First-principles data

| Crystal | Space group | Case | Theory | Remark | Result | measured |
|---|---|---|---|---|---|---|
| Mg2Hf2Pt3 | R3m | Pb substituting for Mg (13-fold site), 1 in 8 | LDA | - | density of states within about 0.4 eV of the Fermi level 0.447 states/eV per atom | - |
| Ba₂PI | R3̄m | (112̄0) face, t_film = 4.7 Å | HSE12+SOC | - | computed smallest direct gap 2.199 eV | - |
| Fe-Co-In-Ga compound Fe₄Co₈In₃Ga | Pm3̄m | - | PBEsol | - | net magnetic moment 1.27 μB per atom | - |
| Mg-Pd-Au compound MgPd₂Au₅ | Pbam | neutral Au(Pd), calculated in a cell of 32 atoms | PBEsol | - | density of states within about 0.4 eV of the Fermi level 0.275 states/eV per atom | - |
| CaRh₂P₂ (calcium rhodium phosphide) | I4/mmm | Pt(Rh), site fraction 1/10 | BEEF-vdW | doubtful: it includes the strain energy of another functional's geometry | substitution energy 0.61 eV | - |
| Sr-La-Bi compound SrLa₂Bi₉ | P4/mmm | Mg(Bi) (site 2 of 4), site fraction 1/18 | HSE06 | - | density of states within about 0.4 eV of the Fermi level 0.430 states/eV per atom | - |
| Ta3Nb2N5 | P-6m2 | C substituting for N (next to 6 Nb), 20% C | PBEsol+DMFT | - | largest lasting moment of a d shell in the paramagnet 0.045 μB; largest instantaneous moment of a d shell 1.624 μB | - |
| Au-Cu-Ga compound Au₄CuGa₂ | Pbam | neutral V(Au) (13-fold site), 28-atom simulation cell, with respect to the elemental phases | r²SCAN | - | formation energy 0.42 eV | - |
| Ti-Rh-Co compound Ti₄Rh₃Co | P4/mmm | titanium-site vanadium (13-fold site), site fraction 1/16 | r2SCAN+rVV10 | doubtful: it includes the strain energy of another functional's geometry | substitution energy 0.61 eV | - |
| MoPd12 | Im-3 | (001) surface, 7.3 Å film | r2SCAN+SOC | - | density of states within about 0.2 eV of the Fermi level 0.978 states/eV per atom | - |
| RbLiTeCl₆ | P312 | neutral Liᵢ, calculated in a cell of 27 atoms | r²SCAN | - | net spin moment of the cell 1 μB; largest spin moment on one atom 0.140 μB | - |
| Co-Cu-Sn compound CoCuSn₄ | P4/mmm | - | PBEsol | - | lowest optical phonon at the zone centre (negative if imaginary) 64.55 cm⁻¹ | - |
| Hf-Co-Zn compound HfCo₆Zn₅ | Cmmm | (010) face, t_film = 6.1 Å | BEEF-vdW | doubtful: it includes the strain energy of another functional's geometry | surface energy 1.72 J/m² | - |
| Mo₃S₄ (molybdenum sulfide) | R3̄ | I(S) (4-fold site), site fraction 1/16 | r2SCAN-L | doubtful: it includes the strain energy of another functional's geometry | substitution energy 0.93 eV | - |
| Sc-Cu-Al compound Sc₃CuAl₂ | - | (101)-oriented film, thickness ≈ 12 Å, indexed as {310} in the underlying cubic cell, In substituted for the outermost Al | HSE06 | - | work function 3.58 eV | - |
| ZrRh₆Ge₄ (zirconium rhodium germanide) | P6̄m2 | - | r²SCAN | - | lattice constant a 7.151 Å; lattice constant c 3.738 Å | - |
| Au5Ag2Cu | C2/m | - | HSE06 | - | density of states within about 0.4 eV of the Fermi level 0.243 states/eV per atom | - |
| TaBSe | R-3m | sheet, 1 layer | r²SCAN | doubtful | work function 4.84 eV | - |
| Ba₂Cu₂Cd₂S₅ (barium copper cadmium sulfide) | C2/m | Zn(Cu), site fraction 1/6 | HSE06 | - | computed widest gap near the Fermi level 1.199 eV; computed gap between filled and empty levels 0.000 eV | undoped Ba2Cu2Cd2S5 (C2/m): band gap 2.21 eV (UV-vis diffuse reflectance) |
| In₅N₂PAs₂ | Cm | S(As), site fraction 1/6 | HSE06 | - | density of states within about 0.4 eV of the Fermi level 0.089 states/eV per atom | - |
| InAl2GaP3As | Pm | - | MS2 | - | hole mass (harmonic mean over directions) 0.331 m_e; energy of mixing from InGa3P3As and InAl3P3As in the Pm structure -5.510 meV/atom | - |
| Ti₂Si (titanium silicide) | I4/mcm | (100) face, t_film = 15.2 Å | r²SCAN | - | mean distance to the nearest neighbour 2.551 Å; distance between the film's outermost nuclei 13.80 Å; shortest distance between two atoms 2.459 Å | - |
| Ca₂Cu₃Ge (calcium copper germanide) | P6₃/mmc | (101̄0) face, t_film = 4.6 Å | r²SCAN | doubtful | density of states within about 0.2 eV of the Fermi level 0.423 states/eV per atom | - |
| Mg₂SSe | I4̄2d | I(S), doped with 25% iodine | rVV10 | - | net spin moment of the cell 0.958 μB; largest spin moment on one atom 0.030 μB | - |
| Zr-Ni-Zn compound Zr₂NiZn₃ | - | (101̄0)-oriented film, thickness t ≈ 9 Å (ordered-cell indices), Hg substitution at the outermost Zn sites | PBEsol | - | work function 3.94 eV | - |
| MoSi2-type Ti2Pd | I4/mmm | Mo substituting for Pd, 1 in 9 | PBEsol | - | density of states within about 0.4 eV of the Fermi level 0.819 states/eV per atom | - |
| Sc₂Te₃ (scandium sesquitelluride) | C2/m | (010) face, t_film = 6.1 Å | HSE06 | - | computed smallest direct gap 1.418 eV | - |
| Ba2Mg2ScBi4 | C2/m | (001) surface, 7.2 Å film | r2SCAN+SOC | doubtful | density of states within about 0.2 eV of the Fermi level 0.371 states/eV per atom | - |
| orthorhombic copper germanium selenide | - | (010) face, t_film = 17.5 Å | r²SCAN | - | density of states within about 0.2 eV of the Fermi level 0.111 states/eV per atom | - |
| Li₂BaCd₂Ge₂ (lithium barium cadmium germanide) | R3̄m | Pb(Ge), site fraction 1/8 | r²SCAN | - | substitution energy 0.23 eV | - |
| La₂Ir₅B₄ (lanthanum iridium boride) | Fmmm | Ag(Ir) (site 2 of 3), site fraction 1/15 | r²SCAN | - | substitution energy 2.95 eV | - |
| In₇GaP₄As₄ | Pmm2 | neutral In(P) (next to 1 Ga and 3 In), 32-atom simulation cell, with respect to the elemental phases | PBEsol | doubtful | formation energy 2.03 eV | - |